Simulation summary

Q: What does PBEsol give for ZrV2Si2 (space group #139)?
A: The density is 5.543 g/cm³, the mean distance to the nearest neighbour is 2.469 Å, the lattice constant a is 3.675 Å, the lattice constant c is 11.06 Å and the mean distance from the V site to its 4 nearest neighbours is 2.443 Å.

Q: What does PET-OMAD-S (machine-learned potential) give for Al2GaInN4 (space group #156) (+1% strain along the [1-100] axis, no transverse cell relaxation)?
A: The energy relative to the unstrained cell is 1.051 meV/atom and the uniaxial stress, positive in tension is 2.849 GPa.

Q: What does PBE give for Rh4WTi (space group #216)?
A: The density is 11.67 g/cm³, the mean distance to the nearest neighbour is 2.675 Å, the lattice constant a is 7.155 Å and the mean distance from the Rh site to its 6 nearest neighbours is 2.530 Å.

Q: What does PBEsol give for CoRh6Mn (space group #187) ([1-100] axis strained uniaxially by -3.6%)?
A: The net magnetic moment is 0.05 μB per atom.

Task: estimate the GW (G0W0 from LDA) result for bromellite (beryllium monoxide) ((10-10) biaxial strain, ε = +2.4%).
Answer: calculated band gap 10.10 eV
In the lab, unstrained BeO (wurtzite, P63mc) shows a band gap of 10.5 eV (approximate value).

Q: What does PET-MAD-S 1.6 (machine-learned potential) give for D03 LaMg3?
A: The formation energy is -0.13 eV per atom.
Experimentally, it has a formation enthalpy of -53.6 kJ/mol.

Q: What does r2SCAN give for Hf6CN5 (space group #164)?
A: The volume is 11.6 Å³ per atom.

Task: estimate the mBJ result for caesium silver indium chloride double perovskite (space group #225) ([111] axis strained uniaxially by -1%).
Answer: mean electron effective mass 0.40 electron masses

Q: What does PBEsol give for AlInO3 (space group #155) ((0001) biaxial strain, ε = +0.5%)?
A: The energy relative to the unstrained cell is 0.673 meV/atom and the mean in-plane stress, positive in tension is 2.155 GPa.

Task: estimate the PBE result for ZnMgHg2S4 (space group #156) (P3m1 ordered phase, 10% dissimilar pairs) (remark: doubtful: it includes the strain energy of another functional's geometry).
Answer: energy relative to the P3m1 order with 40% unlike pairs -2.881 meV/atom

Task: estimate the PW91 result for B2 CoAl (space group #221).
Answer: density of states within about 0.2 eV of the Fermi level 0.400 states/eV per atom

Q: What does PBEsol give for W2SrBaO8 (space group #82)?
A: The lattice constant a is 5.522 Å, the lattice constant c is 12.20 Å, the density is 6.435 g/cm³, the mean distance to the nearest neighbour is 1.936 Å, the shortest distance from O to its first shell of neighbours is 1.794 Å and the longest distance from O to its first shell of neighbours is 1.796 Å.

Q: What does PBE give for BiVC2 (space group P63mc) (remark: doubtful: the gap is so narrow that the bands may be crossed or inverted)?
A: The calculated smallest direct gap is 0.449 eV.

Q: What does PBE0@PBE give for Ga2SeS (space group #160) (+1.12% shear deformation between [1-100] and [0001])?
A: The calculated band gap is 2.51 eV.

Q: What does PBE+U give for VMnNi4O8 (space group #44)?
A: The formation energy is -1.60 eV per atom.

Q: What does GFN1-xTB (tight binding) give for nickel monosilicide (space group #216) (remark: doubtful: the cell is unstable against strain in DFT)?
A: The bulk modulus is 130 GPa.
Experiment gives NiSi (Pnma) a bulk modulus of 165 GPa (powder, 300 K, synchrotron X-ray diffraction in a diamond anvil cell).

Task: estimate the PBEsol result for TiWO4 (space group #65) (remark: doubtful: it includes the strain energy of another functional's geometry).
Answer: formation energy -2.48 eV per atom

Task: estimate the PBEsol result for lithium nitridoferrate(III) (space group #72) (pressure: 8 GPa).
Answer: density of states within about 0.4 eV of the Fermi level 0.397 states/eV per atom, spin polarisation near the Fermi level -19.26 % and largest spin moment on one atom 0.333 μB

Task: estimate the r2SCAN result for Fe3Ge (space group Pm-3m).
Answer: density of states within about 0.2 eV of the Fermi level 0.395 states/eV per atom, mean Fermi velocity 5.298 10⁵ m/s, spin polarisation near the Fermi level 7.27 % and largest spin moment on one atom 2.710 μB
As measured, Fe3Ge (Pm-3m) has an ordered moment of 2.2 μB (for Fe, magnetization and Mossbauer spectroscopy).

Task: estimate the PBEsol result for InAgK2F6 (space group #225).
Answer: lattice constant a 8.840 Å, density 3.990 g/cm³ and mean distance to the nearest neighbour 2.314 Å

Task: estimate the MACE-MPA-0 (machine-learned potential) result for YOH (space group #70).
Answer: shear modulus (Hill average) 49.38 GPa and Young's modulus (Hill average) 128.2 GPa

Q: What does PET-MAD-S 1.6 (machine-learned potential) give for Pb5C3 (space group Pmm2)?
A: The lowest optical phonon at the zone centre (negative if imaginary) is 15.58 cm⁻¹.

Task: estimate the r2SCAN result for In2TeS (space group #69) ((010) biaxial strain, ε = +3%).
Answer: longest distance from Te to its first shell of neighbours 2.836 Å and strain normal to the (010) plane -1.911 %

Q: What does PBE give for dialuminum trisulfide (space group #167)?
A: The calculated smallest direct gap is 2.771 eV.
In the lab, Al2S3 (P61) shows a band gap of 4.1 eV.